Computed values

SrCuSeF (#129), sodium dopant on a strontium site, 12.5% Na-doped by MS-PBEl -> calculated widest gap near the Fermi level 1.661 eV, calculated gap between filled and empty levels 0.000 eV; vs measured: SrCuSeF (P4/nmm): band gap 2.8 eV (film, UV-vis-NIR optical transmission)
(010) Pd₂Au₃In₈ surface (#65), film 13.0 angstroms in thickness by PBEsol (remark: doubtful) -> density of states within about 0.2 eV of the Fermi level 0.403 states/eV per atom
ordered YSc₁.₅Ga₀.₅N₃ (#12) by PET-MAD-S 1.6 (machine-learned potential) -> bulk modulus 167 GPa
rhombohedral LaGaO3 (R-3c), Ta substituting for La, 1 in 8 by PBEsol (remark: doubtful: the result may have an error that comes from the set-up or the analysis) -> largest spin moment on one atom 0.791 μB